Na3LuBr6 (sodium lutetium bromide) (space group C2/m, no. 12), non-spin-polarized by r2SCAN+rVV10 → calculated electronic band gap 4.9 eV
MgPdV2O6 (space group P1) by r2SCAN+U → calculated electronic band gap 0.4 eV
ZnMn6GeN2 (space group Pmmn, no. 59) by r2SCAN → calculated electronic band gap 0.0 eV
CuP2 (copper phosphide) (space group P21/c, no. 14) by HSE06 → calculated electronic band gap 1.5 eV; vs expt.: band gap 1.51 eV (optical absorption edge at room temperature)
Na2SnOsO6 (space group P21/c) by HSE06 → calculated electronic band gap 0.9 eV
Sc2ZrS4 (scandium zirconium sulfide) (space group Cmmm, no. 65) by HSE06 → calculated electronic band gap 0.0 eV
Bi2B9S9 (space group P2/m) by HSE06 → calculated electronic band gap 0.2 eV
Cs3YBi2Se6 (space group C2/m) by r2SCAN+rVV10 → calculated electronic band gap 2.1 eV
MgZn4Te5 (magnesium zinc telluride) (space group R3m, no. 160) by HSE06+D3 → calculated electronic band gap 2.4 eV
Sc4MnRh6Si6 (space group Im-3m), no spin by r2SCAN → calculated electronic band gap 0.0 eV
WSe5 (tungsten selenide) (space group P1, no. 1) by r2SCAN+rVV10 → calculated electronic band gap 1.1 eV
Tl2Se2O7 (space group P1, no. 1) by HSE06 → calculated electronic band gap 4.4 eV